Simulation summary

Q: What does GGA-PBEsol give for Al4CuNi4Ir [Cm, no. 8] (+1.5% biaxial strain in the (100) plane)?
A: The cell volume per atom is 12.2 Å³/atom.

Task: estimate the r²SCAN result for CrMn2Co [Fm-3m] (+2.4% biaxial strain in the (110) plane).
Answer: cell volume per atom 13.3 Å³/atom

Q: What does rev-vdW-DF2 give for SbNS2F6 [C2/m, no. 12] (at 2 GPa)?
A: The cell volume per atom is 15.3 Å³/atom.

Task: estimate the GGA-PBEsol result for zinc-blende InSb [F-43m] (+0.8% biaxial strain in the (110) plane).
Answer: cell volume per atom 34.6 Å³/atom
Experiment gives unstrained InSb (F-43m) a volume of 34.12 Å³/atom (diffraction).